C18H12Dy2O14 (P-1): theory against experiment

Volume: calculated: r2SCAN+rVV10 10.61 Å³/atom | expt.: 11.00 Å³/atom (293 K, diffraction)